We ran revPBE on In2Sc4AlN7 (Imm2) and found that its average electron effective mass is 0.34 m_0.

When CaMgSi2O6 (R-3) is calculated with MACE-MPA-0 (machine-learned potential), the single-crystal elastic constant C44 is 34.69 GPa, the highest Γ-point phonon frequency of the simulation cell is 741.4 cm⁻¹, the νH is 0.256, the longitudinal acoustic velocity (polycrystalline average) is 8.471 km/s, the polycrystalline transverse sound velocity is 4.853 km/s and the Debye temperature from elastic constants is 710.4 K. Experimentally, CaMgSi2O6 (C2/c) has a Debye temperature of 662 K (298 K, from elastic constants). Experimentally, CaMgSi2O6 (diopside, C2/c) has a Poisson's ratio of 0.26 (isotropic mean value for mineral), a longitudinal speed of sound of 7800 m/s, or 7.8 km/s (isotropic average, natural mineral) and a transverse speed of sound of 4.44 km/s.

We ran GGA-PBE on GaAlNP (R3m) and found that its volume per atom is 15.9 Å³/atom.

We ran WC on KMg3ZnAsO3 (Amm2) and found that its computed bandgap energy is 0.99 eV.

When Cd substituting for B in cristobalite-like BPO4 (site fraction 1/5) is calculated with PBE0, the computed largest energy gap near the Fermi level is 6.945 eV, the computed highest occupied to lowest unoccupied eigenvalue gap is 0.000 eV, the total spin moment ms of the cell is 1 Bohr magnetons and the largest on-site spin moment is 0.105 Bohr magnetons.

We ran GGA-PBE on the (110) surface of Ba2S3 (I41md) (6.5 Å film) and found that its ionization energy is 3.98 eV.

We ran GGA-PBEsol on a 2D sheet of SnGeCr2Te6 and found that its largest on-site spin moment is 2.802 Bohr magnetons.

When a 2D sheet of Zr3Se2S4 is calculated with GGA-PBE (remark: doubtful: it includes the strain energy of another functional's geometry), the formation enthalpy is -1.50 eV per atom.

When spinel Ge3N4 is calculated with HSE, the computed largest energy gap near the Fermi level is 3.429 eV and the computed highest occupied to lowest unoccupied eigenvalue gap is 3.429 eV.

When a neutral Zn-on-Cd antisite defect in BeCdZn2S4 (P3m1) (32-atom supercell) is calculated with HSE, the computed largest energy gap near the Fermi level is 3.175 eV and the computed highest occupied to lowest unoccupied eigenvalue gap is 3.175 eV.

When the (110) surface of ZrSiO4 (F-43m) (5.8 Å film) is calculated with GGA-PBEsol, the nearest-neighbor distance averaged over all atoms is 1.673 Å, the z_max − z_min of the slab's atomic positions is 4.825 Å and the closest atom–atom distance is 1.542 Å.

When FePt (R-3m) is calculated with GGA-PBEsol, the magnetic moment is 1.57 μB per atom. In experiments on FePt (P4/mmm), the saturation moment per atom is 1.7 μB (magnetization).

We ran DFT-LDA on layered hexagonal AlN and found that its computed largest energy gap near the Fermi level is 3.511 eV and its computed highest occupied to lowest unoccupied eigenvalue gap is 3.511 eV. Measurements on AlN (phase not stated) find a band gap of 6.2 eV (298 K, second group's measurement, ±0.1 eV, optical absorption).

When Zn substituting for Cu in β-CuI (P6_3mc) (site fraction 1/18) is calculated with GGA-PBEsol, the a is 4.216 Å, the unit cell dimension c is 6.950 Å, the avg. dopant–NN distance (4 neighbors) is 2.806 Å and the ΔV/V (per-atom volumes) is 1.827 %.

When ScHfSi (P6_3/mmc) is calculated with optB88-vdW, the DOS near EF (about ±0.2 eV) is 0.968 states/eV per atom.

We ran GGA-PBEsol on wurtzite InN and found that its volume per atom is 15.5 Å³/atom. In the lab, InN (P63mc) shows a volume of 15.39 Å³/atom (diffraction).